Computed values

crystal & symmetry & theory & remark & result & experimental value \\
\hline
AlIn$_3$Sb$_2$As$_2$ & P3m1, trigonal & PET-MAD-S 1.6 (machine-learned potential) & without LO-TO splitting & maximum zone-center phonon frequency (no LO-TO splitting) 348 cm⁻¹ & - \\
chalcopyrite silver selenogallate & - & r²SCAN & - & atomic volume 24.9 Å^3/atom & volume = 24.42 Å³/atom (diffraction) \\